Calculated properties

PBEsol run on TiMoNiAl (F-43m) (remark: without LO-TO splitting) finished: highest-frequency Γ mode without LO–TO splitting = 324 cm^-1
PBEsol run on HgBaKSb (F-43m, cubic) (remark: doubtful) finished: orientationally averaged electronic relative permittivity εr,∞ = 18.01, direction-averaged n(0) = 4.243
HSE06 run on CuRh2Hf3 (P4/mmm, tetragonal) finished: minimum optical phonon frequency ω_min at the Γ point (imaginary modes negative) = 49.26 cm^-1
LDA run on AlInZnSe4 (I-4, tetragonal) finished: computed VBM–CBM gap = 1.3 eV
PBEsol run on Al3Ru4W (I4/mmm, tetragonal), -1.5% uniaxial strain parallel to [100] finished: DOS near EF (about ±0.2 eV) = 0.333 states/eV per atom, σ_uniaxial (tensile > 0) = -5.157 GPa
MACE-MPA-0 (machine-learned potential) run on AlNb2TiC3 (R3m, rhombohedral) finished: mean atomic volume = 12 Å3/atom
HSE06+D3 run on CdSr2Br6 (P-31m, trigonal), at 1.5 GPa finished: unit-cell parameter a = 7.445 Å, lattice parameter c = 6.070 Å, volumetric mass density = 4.372 g/cm³, average nearest-neighbour interatomic distance = 2.846 Å, Br-site bond length averaged over the 3 nearest neighbours = 2.941 Å
PBEsol run on HgPtTaLi (F-43m, cubic) finished: low-frequency dielectric constant = 31
r2SCAN run on IrLiTl2Cl6 (I4/m, tetragonal) finished: mean atomic volume = 24 Å3/atom
LDA run on Ga3BP4 (R3m, rhombohedral), -1% uniaxial strain parallel to [0001] finished: computed direct gap Eg,dir = 0.803 eV
LDA run on MgTe (F-43m), +1% uniaxial strain along [001] finished: computed VBM–CBM gap = 2.2 eV; vs experiment: unstrained MgTe (F-43m): band gap = 3.67 eV (2 K)
LDA run on NiNbHf (Ima2, orthorhombic), lattice parameters set to TaNbNi values finished: DOS near EF (about ±0.2 eV) = 0.961 states/eV per atom
HSE06 run on ordered K2PdTe0.5Se1.5 (Cm, monoclinic) (remark: doubtful: it includes the strain energy of another functional's geometry) finished: mixing enthalpy with respect to Immm K2PdSe2 and Immm K2PdTe2 = 10.38 meV/atom
PET-MAD-S 1.6 (machine-learned potential) run on Al2Cu3Ag2 (C2/m, monoclinic), -1% uniaxial strain parallel to [001] (remark: without LO-TO splitting) finished: highest-frequency Γ mode without LO–TO splitting = 289 cm^-1
HSE12 run on ordered Au5Sn0.5Ge0.5 (P-1, triclinic) finished: mean atomic volume = 18 Å3/atom
PET-OMat-S (machine-learned potential) run on GaIr2Mo (P4/mmm, tetragonal) finished: mean atomic volume = 15 Å3/atom
PET-OMat-S (machine-learned potential) run on V2Ni3 (I4/mmm) finished: enthalpy of formation = -0.2 eV per atom
HSE06 run on Sr2ZnO2ClBr (I4mm) (remark: doubtful: it includes the strain energy of another functional's geometry) finished: enthalpy of formation = -2.3 eV per atom
rVV10 run on PtSn2Se6 (P-31m, trigonal) finished: enthalpy of formation = -0.3 eV per atom
PET-OMAD-S (machine-learned potential) run on ordered Cd0.25Hg0.75S0.75Se0.25 (R3m, rhombohedral) finished: C44 = 12.68 GPa, Poisson's ratio (Hill) = 0.379, polycrystalline longitudinal elastic wave velocity vl = 3.262 km s⁻¹, transverse acoustic velocity vT in polycrystalline form = 1.439 km s⁻¹, Debye temperature derived from elastic moduli = 163.2 K
HSE06 run on AlHg2AuS4 (I-42m, tetragonal), lattice parameters set to AgHg2AlS4 values (remark: without LO-TO splitting) finished: highest-frequency Γ mode without LO–TO splitting = 412 cm^-1
PBEsol run on MgSrNBr (R-3m, rhombohedral) finished: incompressibility = 61 GPa
MACE-MPA-0 (machine-learned potential) run on ordered In0.25Ga0.5Al0.25Sb0.75As0.25 (P1, triclinic) finished: Hill-averaged shear modulus GH = 23.95 GPa, Young's modulus (Voigt–Reuss–Hill average) = 61.72 GPa, frequency of the highest optical mode at Γ in the computed cell = 297.4 cm^-1, mixing enthalpy with respect to Cm In3AlSb3As and Cm Ga3AlSb3As = 5.844 meV/atom, Poisson's ratio (Hill) = 0.288, HV (empirical estimate) = 3.617 GPa
r2SCAN run on Fe3Sn2Pb (Amm2) finished: total magnetic moment per atom = 1.2 μB/atom
HSE06 run on PtTa (P4/nmm, tetragonal), biaxially strained by -1.5% in the (100) plane finished: DOS near EF (about ±0.2 eV) = 0.331 states/eV per atom, ⟨vF⟩ = 7.252 10⁵ m/s, elastic strain energy = 6.011 meV/atom, mean in-plane stress (negative in compression) = -3.919 GPa
PBEsol run on VZrTa2N4 (P4mm, tetragonal) (remark: not the ground state; doubtful) finished: DOS near EF (about ±0.2 eV) = 0.584 states/eV per atom, Hill-averaged shear modulus GH = 127.7 GPa, Young's modulus (Voigt–Reuss–Hill average) = 337.6 GPa, C11 = 504.9 GPa, C12 = 268.1 GPa, C13 = 204.9 GPa
HSE06 run on Fe2Zn3 (P-3m1) finished: minimum optical phonon frequency ω_min at the Γ point (imaginary modes negative) = 26.07 cm^-1
DD-r2SCANH+SOC run on CsO (Cmce, orthorhombic), +2.25% uniaxial strain parallel to [010] finished: computed direct gap Eg,dir = 4.806 eV
r2SCAN run on Ga3Cu2Sr (P6/mmm, hexagonal) finished: mean atomic volume = 18 Å3/atom
PBEsol run on TaVTiC3 (Imm2, orthorhombic) finished: incompressibility = 308 GPa
HISS run on Sc2ZnSeS3 (Cm, monoclinic), lattice parameters set to ZnGa2SeS3 values finished: computed VBM–CBM gap = 3.2 eV
PET-OMat-S (machine-learned potential) run on Hf4InN4 (I4/m, tetragonal) finished: minimum optical phonon frequency ω_min at the Γ point (imaginary modes negative) = 49.70 cm^-1